First-principles data

Compound & Space group & Case & Theory & Result & experiment \\
\hline
Co3PtCu & R3m & at 2.5 GPa & DFT-r2SCAN & ΔV/V0 -1.192 % & - \\
Cl & Cmce & at 6 GPa & r2SCAN+D3(BJ) & mean atomic volume 20.3 Å³ per atom & Cl (Cmce) at ambient pressure: volume = 28.86 Å³/atom (113 K, diffraction) \\
Pt3Nb & I4/mmm & (001)-plane biaxial strain: +2.4%, cell clamped out of plane & DFT-r2SCAN & mean magnitude of the group velocity on the Fermi surface 4.611 10⁵ m/s; energy relative to the unstrained structure 30.72 meV atom⁻¹; average in-plane stress (σxx + σyy)/2 (tensile > 0) 12.55 GPa & - \\
PbMn7 & Fm-3m & - & PBEsol+DMFT & maximum dynamically screened moment of a d shell in the paramagnetic state 3.823 μ_B; maximum instantaneous local moment of a d shell 3.914 μ_B & - \\
Si8C2SnGe5 & Fmm2 & +0.75% shear, axes [100] and [010] & DFT-r2SCAN & ⟨dNN⟩ 2.265 Å; shortest Ge nearest-neighbour distance 2.341 Å; longest Ge bond length in the first coordination shell 2.364 Å & - \\
Rh3Ru4 & I4/mmm & - & PET-OMat-S (machine-learned potential) & minimum optical phonon frequency ω_min at the Γ point (imaginary modes negative) 90.54 cm^-1 & - \\
NbTlK2O4 & I-42m & - & DFT-PBEsol & formation energy from the elements -1.99 eV atom⁻¹ & - \\
InPbCsBr5Cl & P1 & - & PBEsol+D3 & effective mass of electrons 1.18 m0 & - \\
HfTaNb2Ni4Si8 & I4mm & spins ferromagnetic & optB88-vdW & total magnetic moment per atom 0.00 μ_B/atom & - \\
AlIr6Zr & P4/mmm & +2% axial strain along [001] at fixed cross-section & DFT-r2SCAN & calculated band gap 0.00 eV & - \\
ZnHgMgTe3 & Imm2 & - & DD-r2SCANH & calculated band gap 1.61 eV & - \\
SnGa2Pd3Sr3 & Ima2 & - & SevenNet-l3i5 (machine-learned potential) & E − E(Amm2 ordering) -1.989 meV atom⁻¹ & - \\